First-principles data

Compound  Symmetry  System  Theory  Calculated band gap Eg [eV]  observed
L12 NbRh3  -  (110)-plane biaxial strain: +1.5%  r2SCAN-L  0.00  -
GaPd6Y  P4/mmm, no. 123  -  HSE12s  0.00  -
ZrAuAl  F-43m  +2% biaxial strain in the (001) plane, other dimensions held  SCAN  0.63  -
Ta3W2  I4/mmm, no. 139  -  AM05  0.00  -
Mg2Se5Zn3  R3m, no. 160  -  HSE  2.67  -
GaInO7Zn4  P63/mmc, no. 194  (11-20)-plane biaxial strain: -2.4%  HLE16  3.01  GaInO7Zn4 (amorphous): optical gap = 2.85 eV (298 K, nominal target composition, film Zn content differs, Tauc plot)
Nb2VC3  P4/mmm  -  HISS  0.00  -
MgSe2Zn  R-3m, no. 166  (0001) in-plane biaxial strain of +2%, no out-of-plane cell relaxation  HSE  1.17  -
Be3Se2Te3Zn2  R3m, no. 160  -  GGA-PBEsol  1.06  -
AgBaPdZn  R3m, no. 160  -  HISS+SOC  0.00  -
Sc2BiSbO8  Immm  -  HSE  2.27  -
Sc6TeSe12  R-3  -  GGA-PBEsol  0.00  -
rock-salt rubidium iodide  Fm-3m, no. 225  -  HSE  4.92  band gap = 6.1 eV (rocksalt)
SSeSn2Te2  P3m1, no. 156  (0001)-plane biaxial strain: -2%  HSE06+D3(BJ)  0.00  -
La5TiIn2N2  I4/mmm  -  HSE  0.00  -
zinc-blende beryllium telluride  -  (110)-plane biaxial strain: +2.4%  HSE  2.61  unstrained BeTe (zinc blende, F-43m): band gap = 2.8 eV (300 K, indirect, optical reflection)
AsNaS2  Pm, no. 6  -  GGA-PBEsol  0.59  AsNaS2 (P21/c): band gap = 2.23 eV
rubidium aluminate (RbAlO2)  I-42d, no. 122  -  evGW0@PBEsol  6.54  -
CdMgS3TeZn2  Cm, no. 8  -  evGW@r2SCAN  2.68  -
AuCuHf2Zr8  I4/mmm, no. 139  -  r²SCAN  0.00  -
GaY3Zn2  P-3m1, no. 164  -  HSE  0.00  -
FIrS  P3m1, no. 156  pressurized to 2 GPa  DD-PBE0  2.04  -
lead(II) titanate (PbTiO3)  Imma, no. 74  -  DD-RSH-CAM  3.15  -
Al2MnPd9  P-3m1, no. 164  -  BEEF-vdW  0.00  -